Computed values

In experiments on unstrained ZrFe6Ge6 (P6/mmm), the volume is 13.59 Å³/atom (diffraction). With r2SCAN meta-GGA, we obtain for ZrFe₆Ge₆ (space group P6/mmm) (+2.4% isotropic strain within the (112̄0) plane) a volume of 14.5 Å³/atom.
Calculations on GeSb₂S₄ (space group R3m) (-0.75% isotropic strain within the (0001) plane) with rev-vdW-DF2 yield a volume of 23.0 Å³/atom.
Calculations on CoRuGeSi (space group P2₁) (in the CoNiGeSi lattice) with DFT (PBE) (remark: doubtful: the average over energy may be far from the value at the Fermi level itself, and can even change the other way) yield a spin polarisation near the Fermi level of -17.74 %.
Calculations on WHfS₃Te (space group P3m1) (under 0.5 GPa) with PBE+D3(BJ) yield a calculated band gap of 0.00 eV.
In experiments on SrZn2N2 (P-3m1), the band gap is 1.6 eV (powder). With HSE06 hybrid DFT, we obtain for SrZn2N2 (space group P-3m1) a calculated smallest direct gap of 1.634 eV.
With CHGNet 0.3.0 (machine-learned potential), we obtain for SiCO4 (space group P2) a volume of 10.0 Å³/atom.
Measurements on CsNbF6 (R-3) find a volume of 18.22 Å³/atom (diffraction). With DFT (PBE), we obtain for CsNbF₆ (cesium hexafluoroniobate) (space group R3̄) a volume of 20.4 Å³/atom.
Experimentally, MnTiO3 (R-3) has an ordered moment of 4.529 μB (for Mn, 5 K, neutron powder diffraction). Calculations on pyrophanite (MnTiO3) (space group R-3) with MS2 yield a largest spin moment on one atom of 4.425 μB.
With DFT (PBE), we obtain for YSc₃GaN₅ (space group R3m) (in the YSc₃InN₅ lattice) a calculated smallest direct gap of 1.305 eV.
Calculations on Hf3MoN4 (space group Cmmm) with r2SCAN+D3(BJ)-ATM yield a density of states within about 0.2 eV of the Fermi level of 0.220 states/eV per atom, a shear modulus (Hill average) of 169.8 GPa, a Young's modulus (Hill average) of 426.4 GPa, a Poisson's ratio (Hill average) of 0.255, a longitudinal speed of sound in a polycrystal of 6.373 km/s and a transverse speed of sound in a polycrystal of 3.653 km/s.
In the lab, unstrained HgGa2Se4 (defect chalcopyrite, I-4) shows a = 5.715, c = 10.78 Å (298 K) and a density of 6.18 g/cm³. Calculations on defect chalcopyrite mercury gallium selenide (space group I4̄) (-1.5% uniaxial deformation along [001]) with DFT (PBEsol) yield a lattice constant a of 5.763 Å, a lattice constant c of 10.65 Å, a density of 6.159 g/cm³, a mean distance to the nearest neighbour of 2.456 Å, a shortest distance from Ga to its first shell of neighbours of 2.422 Å and a longest distance from Ga to its first shell of neighbours of 2.427 Å.
With DFT (PBEsol), we obtain for Cr₃MoAs₄ (space group P2/m) a density of states within about 0.2 eV of the Fermi level of 0.725 states/eV per atom, a spin polarisation near the Fermi level of 27.00 % and a largest spin moment on one atom of 2.390 μB.
Calculations on Cd4SSeTe2 (space group R3m) (+4.5% biaxial strain in the (0001) plane, other dimensions held) with DFT (PBE) (remark: doubtful: the gap is so narrow that the bands may be crossed or inverted) yield a calculated smallest direct gap of 0.129 eV.
With DFT (PBEsol), we obtain for IrRu₃O₈ (space group Cmmm) a volume of 10.4 Å³/atom.
Calculations on NbW₂MoS₈ (space group P3m1) with r2SCAN+rVV10 (remark: doubtful: it includes the strain energy of another functional's geometry) yield a formation energy of -1.05 eV/atom.
Calculations on MnFeNi₂ (space group Pmmm) (+2% isotropic strain within the (100) plane) with PET-OMat-S (machine-learned potential) yield a volume of 12.0 Å³/atom.
Calculations on ilmenite-type zinc metagermanate (space group R3̄) with SevenNet-0 (machine-learned potential) yield a formation energy of -1.59 eV/atom.
With DFT-LDA, we obtain for Sn₅Se₂Te₃ (space group R3̄m) (+1.2% uniaxial deformation along [0001]) a volume of 29.0 Å³/atom.
With DFT (PBEsol), we obtain for Sc₃InAl₄N₈ (space group R3̄m) (remark: doubtful: it includes the strain energy of another functional's geometry) a formation energy of -1.36 eV/atom.
With DFT (PBE), we obtain for HfGeSi₂O₈ (space group Pmmm) (+3.6% uniaxial deformation along [100]) a longest distance from Ge to its first shell of neighbours of 1.980 Å and a mean transverse strain of -1.202 %.
Calculations on δ-WN (space group P-6m2) with DFT (PBE) yield a resistivity times mean free path, ρλ (in the basal plane) of 5.421 10⁻¹⁶ Ω m² and a resistivity times mean free path, ρλ (along c) of 4.992 10⁻¹⁶ Ω m².
Measurements on MnO (Fm-3m) find a band gap of 3.6 eV. With DFT (PBEsol), we obtain for MnO (manganese monoxide) (space group I4̄m2) a calculated band gap of 0.00 eV.
Measurements on Ti (α (hcp), P63/mmc) find a bulk modulus of 107.3 GPa (298 K, derived from measured elastic constants). With revTPSS, we obtain for fcc titanium a bulk modulus of 117 GPa.
Calculations on KLiTa2O6 (space group R3) (+2.4% biaxial strain in the (0001) plane) with DFT (PBE) yield a calculated smallest direct gap of 2.717 eV.